DFT results

Crystal & Symmetry & Case & experiment & Method & Remark & Result \\
\hline
hafnium diselenide & No. 205 & - & - & optPBE-vdW & - & bulk modulus B 86 GPa \\
Zn$_4$TaNbO$_9$ & No. 158 & - & - & WC & doubtful: it includes the strain energy of another functional's geometry & formation enthalpy -2.27 eV/atom \\
RbLiGeF$_6$ & No. 149 & - & - & LDA & - & volume 14.1 A^3/atom \\
ZrNiAuSi2 & I-4m2 & - & - & SevenNet-0 (machine-learned potential) & - & volume 15.7 A^3/atom \\
ordered Sn$_{0.2}$Ge$_{0.8}$Se & No. 12 & - & - & r²SCAN & - & shortest center-to-vertex distance in the Se coordination polyhedron 2.708 Å; distance from selenium to the furthest atom in its first coordination sphere 2.946 Å \\
MgVBr6 & R-3 & +3% biaxial strain in the (0001) plane & - & PBEsol+SOC & - & net spin moment 0.13 μB per atom \\
CFN & No. 107 & under 4 GPa pressure & - & optB88-vdW & - & volume 12.9 A^3/atom \\
hawleyite (cadmium(II) sulfide) & - & uniaxial strain ε = +1% along [110] & unstrained CdS (F-43m): volume = 24.81 Å³/atom (diffraction) & PET-OMat-S (machine-learned potential) & - & volume 26.2 A^3/atom \\
Cs$_4$TlBi$_3$ & No. 25 & - & - & PET-MAD-S 1.6 (machine-learned potential) & - & formation enthalpy -0.49 eV/atom \\
Bi2InS4Cl & C2/m & - & - & optB88-vdW & doubtful & hole eff. mass (directional harmonic avg.) 0.604 m_0 \\
CaIn2 & P63/mmc & +4.5% biaxial strain in the (11-20) plane, other dimensions held & - & GGA-PBEsol & - & density of states within about 0.2 eV of the Fermi energy 0.199 states/eV per atom; strain energy 29.19 meV atom⁻¹; direction-averaged in-plane stress σ$_{ip}$ (positive for tension) 3.556 GPa \\
W$_{16}$AgAu & No. 12 & - & - & PET-MAD-S 1.6 (machine-learned potential) & - & lowest Γ-point phonon frequency excluding acoustic modes (imaginary reported as negative) 73.66 1/cm \\
LaAuGe & No. 194 & - & - & GGA-PBEsol & - & formation enthalpy -0.90 eV/atom \\
La$_2$ZnSi & No. 123 & - & - & SevenNet-0 (machine-learned potential) & - & elastic modulus C$_{44}$ 21.73 GPa; VRH Poisson's ratio 0.358; v$_L$ (polycrystal) 3.469 km s⁻¹; speed of sound (shear waves, polycrystal) 1.631 km s⁻¹; θ$_D$ from the mean sound velocity 184.7 K \\
ZrPt$_2$Se$_6$ & No. 162 & - & - & rev-vdW-DF2 & - & average electron effective mass 0.74 m_0 \\
Mg7MnO8 & P4/mmm & - & - & r²SCAN & - & max. atomic spin moment m$_s$ 4.500 μ_B \\
La$_2$RuFeSi$_4$ & No. 38 & - & - & N12 & - & density of states within about 0.2 eV of the Fermi energy 0.597 states/eV per atom \\
Mg2TiO4 & P4322 & - & - & r²SCAN & - & average electron effective mass 3.80 m_0 \\
Mg2Au2Ga & Immm & +1% biaxial strain in the (010) plane & - & r²SCAN & - & volume 18.9 A^3/atom \\
Ti$_2$Nb$_2$C$_3$ & No. 12 & - & - & GAM & doubtful: it includes the strain energy of another functional's geometry & formation enthalpy -0.24 eV/atom \\
CuInSn & P4/nmm & - & - & LDA & doubtful: it includes the strain energy of another functional's geometry & energy relative to the ordered P42/mmc structure 5.295 meV atom⁻¹ \\
Au$_2$GaSn$_2$ & No. 36 & uniaxial strain ε = +1.2% along [010] & - & HSE & - & density of states within about 0.2 eV of the Fermi energy 0.220 states/eV per atom; strain energy 0.787 meV atom⁻¹; uniaxial stress (+ tensile, − compressive) 0.887 GPa \\
TiTlBr$_6$ & No. 148 & - & - & GGA-PBEsol & - & formation enthalpy -1.05 eV/atom \\
Ca$_2$Ru$_2$N$_3$ & No. 12 & - & - & HSE & - & theoretical energy band gap 0.00 eV \\
Pd$_4$In$_3$ & No. 139 & - & - & r²SCAN & - & formation enthalpy -0.44 eV/atom \\
CoNi4 & R-3m & +1.2% uniaxial strain along [0001] & - & SevenNet-l3i5 (machine-learned potential) & - & strain energy 1.650 meV atom⁻¹; uniaxial stress (+ tensile, − compressive) 4.077 GPa \\
ordered In$_{0.5}$Ga$_{0.5}$As & No. 156 & - & In0.5Ga0.5As (alloy, F-43m): band gap = 0.81 eV & r²SCAN & doubtful: the gap is so narrow that the bands may be crossed or inverted & theoretical minimum vertical band gap 0.129 eV \\
discandium carbide & No. 164 & -2.25% (0001) biaxial strain & - & HSE & - & volume 17.2 A^3/atom \\
Pt$_2$Ni$_3$Al$_5$ & No. 12 & +1.5% (001) biaxial strain & - & r²SCAN & - & length of lattice vector a 12.97 Å; unit cell dimension b 4.185 Å; c-axis lattice parameter 5.104 Å; density 8.864 g/cc; mean distance to the closest neighbouring atom 2.498 Å; shortest center-to-vertex distance in the Ni coordination polyhedron 2.462 Å \\
alpha-krypton difluoride & - & under 2 GPa pressure & - & PET-MAD-S 1.6+D3(BJ) (machine-learned potential) & - & volume 17.1 A^3/atom \\
CuGe & No. 71 & using the CuSi cell parameters & - & HSE & - & density of states within about 0.2 eV of the Fermi energy 0.238 states/eV per atom; mean carrier speed at the Fermi energy 9.670 10⁵ m/s \\
ordered Rh$_5$Si$_{0.5}$Ge$_{2.5}$ & No. 6 & - & - & r²SCAN & - & density of states within about 0.4 eV of the Fermi energy 0.497 states/eV per atom \\